First-principles data

Calculations on ilmenite-type ZnSnO<sub>3</sub> (+1.2% axial strain in the [0001] direction) with HSE06 yield a calculated bandgap energy of 3.40 eV. When unstrained ZnSnO3 (R-3) is measured, the optical gap is 3.7 eV (at an unstated temperature, by optical absorption).

Calculations on Lu<sub>2</sub>ScZrP<sub>4</sub> (space group P2/m) with PBEsol yield a calculated bandgap energy of 0.00 eV.

With HISS+SOC, we obtain for TiHfAu (space group P4/nmm) a calculated bandgap energy of 0.00 eV.

With WC, we obtain for Mo<sub>2</sub>CuC (space group P6<sub>3</sub>/mmc) a calculated bandgap energy of 0.00 eV.

With r²SCAN, we obtain for BaMgIn<sub>3</sub> (space group I4mm) a calculated bandgap energy of 0.00 eV.

With PBEsol, we obtain for NbRuMo2 (space group Imm2) a calculated bandgap energy of 0.00 eV.

With r2SCAN+D4, we obtain for ordered Sr<sub>2</sub>AsCl<sub>0.5</sub>Br<sub>0.5</sub> (space group P2/m) (biaxially strained by +1% in the (100) plane) a calculated bandgap energy of 1.76 eV.

Calculations on Ba2LaNbO6 (space group C2/m) (+2% uniaxial strain along [100]) with HSE06 yield a calculated bandgap energy of 4.62 eV.

With LDA, we obtain for Mn3Co4Si (space group I4/mmm) a calculated bandgap energy of 0.00 eV.

Calculations on hexagonal WSi<sub>2</sub> (space group P6<sub>2</sub>22) (-1% axial strain in the [1-100] direction) with sX-LDA yield a calculated bandgap energy of 0.27 eV. Experiment gives WSi2 (hexagonal, P6222) a band gap of 0.4 eV (film, from temperature dependence of resistivity, resistivity versus temperature).

Calculations on LaTeF (space group R-3m) with HSE06 yield a calculated bandgap energy of 1.61 eV.

With vdW-DF-cx, we obtain for B<sub>5</sub>N<sub>3</sub>PAs (space group Imm2) a calculated bandgap energy of 0.49 eV.

Calculations on Mg2CdSe3 (space group Cc) with optPBE-vdW yield a calculated bandgap energy of 1.80 eV.

Calculations on Mg<sub>2</sub>Pb<sub>2</sub>SnS<sub>5</sub> (space group R3m) with r2SCAN+rVV10+SOC yield a calculated bandgap energy of 0.27 eV.

With LDA+SOC, we obtain for CaLuZn (space group I4mm) a calculated bandgap energy of 0.00 eV.

Calculations on M-type YTaO<sub>4</sub> with PBE0 yield a calculated bandgap energy of 6.52 eV. Experimentally, it has a band gap of 5.0 eV (transmittance).

Calculations on ZnAl2O4 spinel (space group Fd-3m) (-1.5% uniaxial strain along [110]) with r²SCAN yield a calculated bandgap energy of 4.75 eV.

Calculations on AgHg<sub>2</sub>AlTe<sub>4</sub> (space group I-42m) (6 GPa) with r²SCAN yield a calculated bandgap energy of 0.87 eV.

Calculations on YAgSe<sub>2</sub> (space group P3m1) with HSE06 yield a calculated bandgap energy of 2.66 eV.

With PBEsol, we obtain for CaCuAl (space group P4/nmm) a calculated bandgap energy of 0.00 eV.

Calculations on ordered Cd<sub>0.8</sub>Mg<sub>0.2</sub>S<sub>0.8</sub>Te<sub>0.2</sub> (space group I-4m2) with AM05+U yield a calculated bandgap energy of 0.69 eV.

With HSE06, we obtain for CrN<sub>2</sub> (space group P-6m2) a calculated bandgap energy of 0.76 eV.

With HSE06, we obtain for La<sub>2</sub>PtCuN (space group P4/mmm) a calculated bandgap energy of 0.00 eV.

With HSE06, we obtain for ordered In<sub>0.8</sub>Al<sub>0.2</sub>N (space group Imm2) a calculated bandgap energy of 1.04 eV.

With vdW-DF-C09, we obtain for ScAg<sub>2</sub>Si<sub>2</sub> (space group I4/mmm) a calculated bandgap energy of 0.00 eV.

Calculations on Ba<sub>2</sub>SrTe<sub>3</sub> (space group P-3m1) with PBEsol yield a calculated bandgap energy of 1.45 eV.

With HSE06, we obtain for TiVMo<sub>2</sub>N<sub>2</sub> (space group Imm2) a calculated bandgap energy of 0.00 eV.

With WC, we obtain for Ru<sub>2</sub>NiAl<sub>3</sub> (space group P4/mmm) a calculated bandgap energy of 0.00 eV.

With LDA, we obtain for BaCa<sub>2</sub>SeO<sub>6</sub> (space group R-3) (+2% equibiaxial strain in (0001), other strain components zero) a calculated bandgap energy of 2.26 eV.

Calculations on ordered Cd<sub>0.25</sub>Zn<sub>0.75</sub>Te (space group P-4m2) (biaxially strained by +1.6% in the (001) plane) with CAM-B3LYP yield a calculated bandgap energy of 4.26 eV.

Calculations on TlCu3S2 (space group P-3m1) with HSE06 yield a calculated bandgap energy of 1.78 eV.

Calculations on Y<sub>2</sub>Se<sub>3</sub> (space group C2/m) (+3% equibiaxial strain in (001), other strain components zero) with HSE06 yield a calculated bandgap energy of 2.17 eV.